Compound  Space group  System  Method  Result  measured
magnesium zinc sulfide (Mg₃Zn₂S₅)  I4/mmm, No. 139  -  HSEsol  calculated smallest direct gap 2.355 eV  -
rhombohedral In₂O₃  -  -  GGA-PBEsol  energy of formation -1.66 eV per atom  formation enthalpy = -925.92 kJ/mol (α, 298 K)
PtCrO2  C2/m  +2.4% uniaxial strain along [001]  GGA-PBEsol  calculated band gap 0.00 eV  -
indium gallium selenide (InGaSe₂)  P-3m1, No. 164  -  HSE  calculated band gap 1.22 eV  -
tungsten molybdenum nitride (WMoN₂)  Pmm2, No. 25  biaxially strained by +4.5% in the (010) plane, cell otherwise fixed  r²SCAN  density of states at the Fermi level 0.611 states/eV per atom; mean Fermi velocity 4.597 10⁵ m/s  -
Rb₂Cs₂Se₃S₃  Cm, No. 8  -  GGA-PBE  mean electron mass 0.66 electron masses  -
CoNiGeSi  Pmmm, No. 47  -  GGA-PBEsol  longest distance from Ge to its first shell of neighbours 2.462 Å  -
β-Si3N4  P63/m  -  LDA  hole mass (harmonic mean over directions) 1.007 m_e  -
Ga₄Se₃S  R3m, No. 160  -  PBE+D3(BJ)  density 4.806 g/cm³; mean distance to the nearest neighbour 2.436 Å; lattice constant a 3.728 Å; lattice constant c 47.18 Å; mean distance from the Ga site to its 4 nearest neighbours 2.444 Å  -
magnesium zinc selenide (MgZn₂Se₃)  P3m1, No. 156  -  GGA-PBE  energy of formation -0.88 eV per atom  -
titanium vanadium oxide (TiVO₄)  I-4m2, No. 119  uniaxial strain ε = +3.6% along [001]  GGA-PBE  density of states within about 0.2 eV of the Fermi level 0.569 states/eV per atom; spin polarisation near the Fermi level 97.69 %; largest spin moment on one atom 0.799 μB; energy relative to the unstrained cell 4.127 meV/atom; uniaxial stress, positive in tension 3.047 GPa  -
cesium sulfide (Cs₂S₃)  Cmc2₁, No. 36  -  GGA-PBE  volume 36.8 Å³ per atom  volume = 34.21 Å³/atom (diffraction)